Calculated properties

Within DFT (PBE), L12 FeNi3 is found to have an electronic density of states near the Fermi level (within about 0.2 eV) of 0.766 states/eV per atom, a spin polarization around the Fermi energy of -60.84 % and a largest on-site spin moment of 2.899 μ_B. As measured, FeNi3 (Pm-3m) has an ordered moment of 2.97 μB (for Fe, neutron diffraction).
Within DFT (PBEsol), a neutral Si-site vacancy (V_Si) (site 9 of 13) in rhombohedral GeSi13 [R3m] (cell size N_atoms = 42) is found to have a total spin moment per cell of 0.100 μ_B and a largest on-site spin moment of 0.010 μ_B.